Calculated properties

PBEsol predicts that TiPd4 (I4/m) has an E_form of -0.49 eV per atom. PBEsol gives the (010) facet of AgPt (Pmmn) (t_film = 11.8 Å) (remark: doubtful: the cells may differ in a second way, such as a distortion that only some of them made, so their differences needn't come from the stated change) a surface energy per unit area of 1.26 J/m2. rev-vdW-DF2 gives Ge2NiRuSr (F222) (remark: doubtful: it includes the strain energy of another functional's geometry) a ΔH_mix relative to SrRu2Ge2 (I4/mmm) and SrNi2Ge2 (I4/mmm) of 1.139 meV per atom. vdW-DF3-opt2 predicts that neutral interstitial Nb (Nb_i) in NbP2Ta (Pc) (32-atom host supercell) has a theoretical occupied-unoccupied gap of 0.000 eV. HISS gives the (11-20) facet of CdCl6CsTl (P312) (t_film = 6.8 Å) a theoretical Eg (direct) of 4.201 eV. rev-vdW-DF2 predicts that a neutral Ge-on-Ag antisite (site 2 of 2) in Pd12Ag3Ge (P4/mmm) (32-atom cell) has a near-Fermi-level density of states (DOS, window half-width ≈ 0.4 eV) of 0.815 states/eV per atom. r²SCAN predicts that Ba3MoO9Y2 (P-3m1) has a theoretical maximum gap around the Fermi energy of 2.248 eV and a theoretical occupied-unoccupied gap of 2.248 eV. r²SCAN gives BNU (Cmcm) a unit-cell edge length a of 3.580 angstrom, a b-axis length of 11.77 angstrom, a c of 3.244 angstrom, a density ρ of 12.77 g/cc, a ⟨dNN⟩ of 1.799 angstrom and a minimum atomic pair distance r_min of 1.512 angstrom. When it is measured, a = 3.585, b = 11.827, c = 3.325 Å (diffraction, on the paper's own axes) and the density is 12.39 g/cm³ (orthorhombic, X-ray density from lattice parameters, X-ray diffraction). PBEsol predicts that a neutral C interstitial defect (C_i) in Co8Ni (I4/mmm) (supercell of 27 atoms, under nickel-rich conditions) has an energy of formation of 0.32 eV. PBEsol+DMFT gives Fe4MgMn2N2Zn (I4/mmm) a largest paramagnetic-state d-shell local moment at long times of 3.039 μB and a max. instantaneous d moment of 3.305 μB. r²SCAN+D3(BJ)-ATM gives a neutral Ba vacancy defect (VBa) (6-fold site) in Ag2Ba4Mg (P6_3/mmc) (42-atom host supercell) a near-Fermi-level density of states (DOS, window half-width ≈ 0.4 eV) of 0.944 states/eV per atom. PBEsol gives Al substituting for Sn in ZnSnAsSb (I212121) (1 in 8) a substitutional energy of -0.25 eV. HISS predicts that the (110) facet of Ge3Y (Cmcm) (t_film = 3.9 Å) (remark: doubtful: it includes the strain energy of another functional's geometry) has a surface energy per unit area of 0.98 J/m2. r²SCAN-L gives substitutional Au on the Mg site (AuMg) in Cu3Mg2P (P6_3/mmc) (substitution level 1/12) (remark: doubtful: it includes the strain energy of another functional's geometry) a substitutional energy of 0.10 eV. HISS gives a (110)-oriented slab of GaMgRu (~14 Å thick, outermost Ga replaced by Al) a near-Fermi-level density of states (DOS, window half-width ≈ 0.2 eV) of 0.319 states/eV per atom. PBEsol+DMFT predicts that C4Co3Nb (Pm-3m) has a theoretical band gap Eg of 0.00 eV. PBEsol0 predicts that Al2InSb3 (Cmc2_1) has a ΔH_mix relative to InSb (P63mc) and AlSb (P63mc) of -1.525 meV per atom. r²SCAN gives AgY (R-3m) a cell volume per atom of 23.8 Å³/atom. In the lab, AgY (Pm-3m) shows a volume of 23.70 Å³/atom (diffraction). r²SCAN predicts that the (100) facet of Co3Ni2Pt3 (Immm) (t_film = 9.1 Å) has a vacuum work function of 4.84 eV. rVV10 gives a nanosheet of Se8Sn3Te (R-3m) (2L) an EA of 5.77 eV. PBEsol gives the (101) facet of InS4Sc8 (I4/m) (t_film = 3.4 Å) a vacuum work function of 3.16 eV. LDA gives CuIn2MnS4 (I-42m) a near-Fermi-level density of states (DOS, window half-width ≈ 0.4 eV) of 0.364 states/eV per atom, a spin polarisation in the vicinity of the Fermi level of -46.64 % and a largest local spin magnetic moment μ_spin of 4.388 μB. r²SCAN+rVV10 predicts that substitutional Ga on the Au site (GaAu) (13-fold site) in Au4Ni3 (I4/mmm) (substitution level 1/20) (remark: doubtful: it includes the strain energy of another functional's geometry) has a substitutional energy of -0.68 eV. PBEsol predicts that the (110) facet of S4SnV (Imma) (t_film = 7.4 Å) (remark: doubtful) has a magnetic moment per atom of 0.11 μB/atom. PBEsol predicts that the (100) facet of CHf3N2Nb (I4mm) (t_film = 6.7 Å) has a near-Fermi-level density of states (DOS, window half-width ≈ 0.2 eV) of 0.466 states/eV per atom. r²SCAN gives Ca2CoNiN2 (Pmmm) (remark: doubtful: the cells may be in different spin or electronic states, so their differences needn't come from the stated change) a unit-cell edge length a of 3.486 angstrom, a b-axis length of 3.520 angstrom and a c of 7.100 angstrom. HSE06 predicts that the (010) facet of Ag3Ga2Zn3 (C2/m) (t_film = 5.1 Å) (remark: doubtful: it includes the strain energy of another functional's geometry) has a surface energy per unit area of 0.79 J/m2. PET-MAD-S 1.6 (machine-learned potential) predicts that the (110) facet of Hf2SiZn (P2_1/m) (t_film = 8.9 Å) has a surface energy per unit area of 2.46 J/m2. HSE06 gives the (100) surface of β-MoB (Cmcm) (7.8 Å film) a vacuum work function of 4.36 eV. HSE06 gives a (110)-oriented slab of MoPt4W (~8 Å thick, outermost Mo replaced by Ti) a theoretical band gap Eg of 0.00 eV. HSE06 predicts that the (110) surface of Zr5Mo (P4/mmm) (7.0 Å film) has a theoretical band gap Eg of 0.00 eV. r²SCAN+rVV10 gives Ba3RuFe2O9 (P-3m1) a near-Fermi-level density of states (DOS, window half-width ≈ 0.4 eV) of 0.194 states/eV per atom, a spin polarisation in the vicinity of the Fermi level of 34.41 % and a largest local spin magnetic moment μ_spin of 3.659 μB.